When TiSiO4 [F-43m] is calculated with LDA+U, the VRH Poisson's ratio is 0.404, the v_L (polycrystal) is 8.803 km/s, the transverse sound velocity v_t of the polycrystalline aggregate is 3.533 km/s and the elastic-constant Debye temperature T_D is 434.8 K.
In the lab, SmCuGa3 (I4mm) shows a volume of 18.13 Å³/atom (293 K, diffraction). When SmCuGa3 [I-4m2] is calculated with MACE-MPA-0 (machine-learned potential), the volume per atom is 18 A^3/atom.
When Y2GeSiO7 [Pm] is calculated with HSE06@PBE, the calculated band gap is 6.0 eV.
When ordered Ge0.625Si0.375 [P3m1] (-1% uniaxial strain along [11-20]) is calculated with Tersoff (force field), the E_strained − E_unstrained is 0.978 meV per atom and the uniaxial stress σ (positive in tension) is -1.446 GPa.
We ran optB86b-vdW on Tl3ClBr2 [P-6m2] and found that its m_h* (harmonic average over directions) is 0.349 m₀.
We ran rigid-ion Morse (force field) on ordered Zr0.5Ti0.5O2 [P-4m2] (at 12 GPa) and found that its volume per atom is 10 A^3/atom.
When fluorite-type SnO2 [Fm-3m] (on the lattice of ZrO2) is calculated with GGA-PBEsol, the lowest zone-center optical phonon frequency (negative if imaginary) is 322.2 cm^-1.
When ZrWGe [P3m1] is calculated with GGA-PBE, the compression modulus is 143 GPa.
We ran PET-OMAD-S (machine-learned potential) on O3-LiCoO2 (+1.5% uniaxial strain along [0001]) and found that its E_strained − E_unstrained is 1.185 meV per atom and its uniaxial stress σ (positive in tension) is 3.235 GPa.
When unstrained Mg2SiO4 (forsterite, olivine, Pnma) is measured, the band gap is 8.8 eV (approximate). When ringwoodite (Mg2SiO4) (-2.4% uniaxial strain along [110], other dimensions held) is calculated with mBJ, the calculated direct band gap is 7.215 eV.
As measured, Mn2AlB2 (Cmmm) has a volume of 9.35 Å³/atom (diffraction). We ran GGA-PBE on Mn2AlB2 MAB phase (spins alternating (001) planes) and found that its volume per atom is 9 A^3/atom.
Measurements on K2PdCl4 (P4/mmm) find an optical gap of 1.83 eV (single crystal, 8 K, optical absorption). We ran HSE06@PBE on K2PdCl4 [P4/mmm] and found that its calculated direct band gap is 3.100 eV.
We ran r2SCAN+rVV10 on Sr2TiNbO6 [I4/m] (+1.5% biaxial strain in the (001) plane) and found that its density of states N(E) averaged over approximately E_F ± 0.2 eV is 0.218 states/eV per atom.
We ran r²SCAN on CaCu2O2 [I4_1/amd] (-1.6% uniaxial strain along [110]) and found that its E_strained − E_unstrained is 0.813 meV per atom and its uniaxial stress σ (positive in tension) is -1.057 GPa.
In experiments on ZnO (adamantine, P63mc), the band gap is 3.3 eV (300 K). We ran DFT-LDA on ZnO [P6_3/mmc] and found that its calculated band gap is 0.8 eV.
When Hf2CSn MAX phase is calculated with PET-OMAD-S (machine-learned potential), the volume per atom is 17 A^3/atom.
When a sheet of As2Te3 is calculated with LDA+SOC, the calculated direct band gap is 0.474 eV.
We ran revPBE on K2NaGaP2 [Ibam] (+1.5% uniaxial strain along [010]) and found that its electron effective mass is 0.19 m₀.
We ran PBE0@PBE on alpha-GaAsO4 (-1.5% biaxial strain in the (11-20) plane) and found that its calculated band gap is 5.7 eV.
We ran GGA-PBE on LaPd2P2 [I4/mmm] and found that its density of states N(E) averaged over approximately E_F ± 0.2 eV is 0.287 states/eV per atom.
When In2GaAs3 [P3m1] (P3m1 order with 17% unlike pairs) is calculated with DFT-LDA (remark: doubtful: it includes the strain energy of another functional's geometry), the total energy with respect to the P3m1 configuration with 33% unlike-atom pairs is -0.304 meV per atom.
As measured, WS2 (R3m) has a volume of 17.74 Å³/atom (diffraction). We ran DFT-LDA on rhombohedral WS2 and found that its volume per atom is 17 A^3/atom.
When BeGa2O4 [P2_1/m] (+3.6% biaxial strain in the (001) plane) is calculated with GGA-PBE, the volume per atom is 12 A^3/atom.
When MgHgAs2O7 [C2] is calculated with MACE-MPA-0 (machine-learned potential) (remark: doubtful: it relaxed to a cell whose proportions differ from the given one's by over 8%), the lowest zone-center optical phonon frequency (negative if imaginary) is -95.98 cm^-1.